According to PBE+U, Pd2 Pr1 Sb2 (space group I4/mmm) (fixed PrNi2Sb2 cell) has a magnetization M of 0.5 μB per atom.
At the DFT (PBE) level, Al9 Lu1 Ni3 (space group R32) shows a mean atomic volume of 16 Å3/atom.
At the DFT (r2SCAN) level, Al1 Ga1 Se3 (space group R-3) shows a mean atomic volume of 21 Å3/atom.
At the PET-OMat-S (machine-learned potential) level, purple plague (AuAl2) (space group Fm-3m) shows a mean atomic volume of 18 Å3/atom. Experimentally, it has a volume of 18.00 Å³/atom (diffraction).
At the PBE+D3(BJ) level, Hf3ZrS7Se (space group Cm) (+1.2% uniaxial strain along [010]) shows a mean atomic volume of 22 Å3/atom.
According to DFT (PBEsol), YNi2Ge2 (space group I4/mmm) has an out-of-plane (c-axis) ρλ product of 9.164 10⁻¹⁶ Ω m².
According to DFT (PBEsol), Hf1 Se4 Sn1 (space group P-4m2) (under 1 GPa) has a ΔV/V0 of -1.483 %.
At the DFT (PBEsol) level, TaNbN2 (space group Imm2) (remark: without LO-TO splitting) shows a maximum zone-center phonon frequency (no LO-TO splitting) of 598 1/cm.
At the PBE+D3(BJ) level, Re1 S4 W1 (space group P-6m2) (fixed TaWS4 cell) shows a magnetization M of 0.1 μB per atom.
At the DFT (r2SCAN) level, Cu5 Ir1 Ti3 W1 (space group Amm2) (under 4 GPa) shows a mean atomic volume of 13 Å3/atom.
According to DFT (PBEsol), T-phase BiFeO3 (fixed BiRuO3 cell) has an average distance from each atom to its closest neighbor of 2.034 Å and an average Fe-site bond length (6 nearest neighbors) of 1.992 Å.
According to rSCAN, a nanosheet of In1 Sb1 Se1 Te2 (remark: doubtful) has an E_vac − E_VBM of 5.1 eV.